Calculated properties

GGA-PBEsol predicts that rhombohedral Ni₃Fe₃Mn [R3m] (remark: doubtful) has an average volume per atom of 10.4 A^3/atom.

OFR2 gives USi3 [Pm-3m] (+1% biaxial strain in the (001) plane) an average volume per atom of 16.1 A^3/atom. In the lab, unstrained USi3 (Pm-3m) shows a volume of 16.36 Å³/atom (diffraction).